Simulation summary

| Compound | Space group | System | measured | Functional | Theoretical min. direct gap [eV] |
|---|---|---|---|---|---|
| MgTe | R3m | at 0.5 GPa | MgTe (F-43m) at ambient pressure: band gap 3.5 eV (quoted in the Experimental column of Table 1) | LDA | 2.469 |